Calculated properties

Calculations on Li<sub>2</sub>CuN in P-3m1 with DFT (r2SCAN) yield a computed electronic band gap of 0.00 eV.
With hybrid DFT (HSE06), we obtain for CdZnP2S6 in C2 a computed electronic band gap of 3.08 eV.
With an optimally tuned hybrid with spin-orbit coupling, we obtain for ZnSc<sub>2</sub>S<sub>4</sub> thiospinel a computed electronic band gap of 1.97 eV. In the lab, it shows an optical gap of 2.1 eV (at 300 K, by optical measurement).
Calculations on thallium antimony sulfide in C2/c with DD-r2SCANH with spin-orbit coupling yield a computed electronic band gap of 1.35 eV. Experimentally, TlSbS2 (P-1) has a band gap of 1.54 eV (300 K, indirect, electroabsorption).
Calculations on CsSb<sub>3</sub>O<sub>4</sub>Br<sub>2</sub> in Amm2 with DFT (r2SCAN) yield a computed electronic band gap of 2.25 eV.
Calculations on NaH<sub>2</sub>Se(SeH) in P2<sub>1</sub> with DFT (r2SCAN) yield a computed electronic band gap of 2.80 eV.
Calculations on berlinite (AlPO4) in P3121 with r2SCAN+rVV10 yield a computed electronic band gap of 6.53 eV. When AlPO4 (phase not stated) is measured, the optical gap is 8.1 eV.
With DFT (r2SCAN), we obtain for YPd<sub>2</sub>Bi in Fm-3m a computed electronic band gap of 0.00 eV.
Calculations on Li<sub>3</sub>Al<sub>4</sub> in P-4m2 with DFT (r2SCAN) yield a computed electronic band gap of 0.00 eV.
Calculations on ZrBrCl4 in P-1 with hybrid DFT (HSE06) yield a computed electronic band gap of 3.11 eV.
With hybrid DFT (HSE06), we obtain for Cs6HTe2F in Fm-3m a computed electronic band gap of 3.18 eV.
Calculations on PdPS in Pbcn with DFT (r2SCAN) yield a computed electronic band gap of 1.18 eV. As measured, it has an optical gap of 1.38 eV (single crystal, 298 K, optical transmission).
With DFT (r2SCAN), we obtain for Hg<sub>2</sub>CdSnF<sub>6</sub> in Pnnm a computed electronic band gap of 2.70 eV.
With hybrid DFT (HSE06), we obtain for Ra<sub>2</sub>GaPN<sub>4</sub> in I-4 a computed electronic band gap of 3.67 eV.
With hybrid DFT (HSE06), we obtain for Cs2TlAgF6 in Fm-3m a computed electronic band gap of 2.39 eV.
With hybrid DFT (HSE06), we obtain for Na4BaSb2 in R-3m a computed electronic band gap of 1.38 eV.
With HSE06+D3, we obtain for dihafnium sulfide in P6<sub>3</sub>/mmc a computed electronic band gap of 0.00 eV.
Calculations on NaLaRhH<sub>5</sub> in P4/nmm with DFT (r2SCAN) yield a computed electronic band gap of 0.37 eV.
Calculations on strontium nitride bromide in R-3m with hybrid DFT (HSE06) yield a computed electronic band gap of 2.91 eV.
Calculations on CsTlCO<sub>3</sub> in P3m1 with hybrid DFT (HSE06) yield a computed electronic band gap of 2.69 eV.
With hybrid DFT (HSE06), we obtain for thallium bismuth sulfide in P6<sub>3</sub>/mmc a computed electronic band gap of 0.92 eV. Experimentally, TlBiS2 (R-3m) has a band gap of 0.4 eV.
Calculations on WMoSe<sub>2</sub>S<sub>2</sub> in P-6m2 with hybrid DFT (HSE06) yield a computed electronic band gap of 1.26 eV. Measurements on WMoSe2S2 (alloy, P63/mmc) find an optical gap of 1.74 eV (nanostructure, UV-Vis absorbance).
With DD-r2SCANH with spin-orbit coupling, we obtain for K<sub>2</sub>SnAs<sub>2</sub> in Ibam a computed electronic band gap of 2.17 eV.
With G0W0 with spin-orbit coupling, we obtain for NaLiTe<sub>2</sub>O<sub>6</sub> in R3 a computed electronic band gap of 2.84 eV.